r2SCAN+D4 predicts that monoclinic S3SbY in P21/m has an atomic volume of 25 Å³ per atom.
r2SCAN+rVV10 gives orthorhombic PPdS in Pbcn an atomic volume of 18 Å³ per atom.
r²SCAN predicts that monoclinic Ag2CO3 has an atomic volume of 13 Å³ per atom. In the lab, it shows a volume of 12.57 Å³/atom (diffraction).
r²SCAN gives monoclinic B4CuLa2Ni4 in C2/m an atomic volume of 13 Å³ per atom.
r²SCAN gives orthorhombic Hf2SbSc in Cmcm an atomic volume of 22 Å³ per atom.
r²SCAN gives orthorhombic Ba3Ge2Zn2 in Immm an atomic volume of 31 Å³ per atom.
r²SCAN gives tetragonal Al5Co2Ho3 in P4/mbm an atomic volume of 18 Å³ per atom.
r²SCAN predicts that L12-ordered CoPt3 has an atomic volume of 14 Å³ per atom. Measurements on CoPt3 (Pm-3m) find a volume of 14.06 Å³/atom (diffraction).